Formula	Space group	Case	experiment	Functional	Remark	Result
C2Nb2Si3Ta3	Imm2	-	-	DFT (PBEsol)	doubtful: the cell and its end members may not have kept one structure	energy of mixing from Ta3Nb2C5 and Ta3Nb2Si5 in the Immm structure 145.6 meV/atom
MoCo2B4 (molybdenum cobalt boride)	Immm	-	volume 8.34 Å³/atom (diffraction)	r2SCAN meta-GGA	-	volume 8 Å³ per atom
Mg2ZnO3	Immm	(001) surface, 9.1 Å film	-	r2SCAN meta-GGA	-	ionization potential 4.4 eV
intermetallic Zr6CuBi2	P-62m	substitutional Hf impurity at the Zr site (11-fold site), doped with 16.7% hafnium	-	optB86b-vdW	-	density of states within about 0.4 eV of the Fermi level 0.800 states/eV per atom
Ag2Cr3SSe5Te	P31m	-	-	r2SCAN meta-GGA	doubtful: it includes the strain energy of another functional's geometry	energy of formation -0.3 eV per atom
Li3AlGa2O6 (lithium aluminum gallium oxide)	C2/m	-	-	DFT (PBEsol)	-	volume 8 Å³ per atom
CHgOSn	R3m	(11-20) facet, 3.6-Å-thick slab	-	r²SCANh	-	calculated smallest direct gap 1.714 eV
GeSe4Sn	-	free-standing 2D crystal	-	PBE+D3	-	electron affinity 5.5 eV
TiMoC (titanium molybdenum carbide)	P3m1	(11-20) facet, 6.0-Å-thick slab	-	DFT (PBEsol)	-	surface energy 3.3 J/m²
wurtzite AlP	-	(11-20) facet, 7.7-Å-thick slab	-	DFT-LDA	-	surface energy 1.0 J/m²
HfSnO4 (hafnium tin oxide)	Cmmm	(010) facet, 10.2-Å-thick slab	-	SevenNet-l3i5 (machine-learned potential)	-	surface energy 1.2 J/m²
CuPt-ordered AsGa2Sb	R3m	(11-20) facet, 4.2-Å-thick slab	-	DFT (PBE)	-	ionization potential 4.8 eV
NiSi2 (nickel silicide)	P-3m1	-	NiSi2 (Fm-3m): volume 13.17 Å³/atom (diffraction)	MACE-MPA-0 (machine-learned potential)	-	volume 13 Å³ per atom
La5YO9 (lanthanum yttrium oxide)	P3m1	substitutional Zr impurity at the La site (site 1 of 5), doped with 6.67% zirconium	-	DFT-LDA	doubtful	net spin moment of the cell 0.312 μB; largest spin moment on one atom 0.047 μB
ferrite (Fe)	-	(111) facet, 8.2-Å-thick slab	Fe (Im-3m): mean surface energy 1.95 J/m² (in ultra high vacuum or helium)	DFT (PBE)	-	surface energy 2.8 J/m²
AsCuO6Sr2	Fm-3m	substitutional Sn impurity at the As site, substituted fraction x = 1/4	-	r2SCAN meta-GGA	doubtful: it includes the strain energy of another functional's geometry	substitution energy 0.2 eV